Benchmark for CaFeOS (P63mc)

Volume
- calculated, r²SCAN: 17.01 Å³/atom
- calculated, GGA-PBE: 16.85 Å³/atom
- lab: 17.29 Å³/atom (293 K, diffraction)

Band gap
- calculated, HSE: 2.56 eV
- calculated, GGA-PBE: 0.00 eV
- calculated, r²SCAN: 0.67 eV
- calculated, GW (G0W0@r2SCAN): 1.43 eV
- calculated, PBEsol+U+V (U and V by linear response): 2.84 eV
- lab: 1.43 eV (polar hexagonal layered, CaZnOS type, powder, diffuse reflectance UV-visible spectroscopy)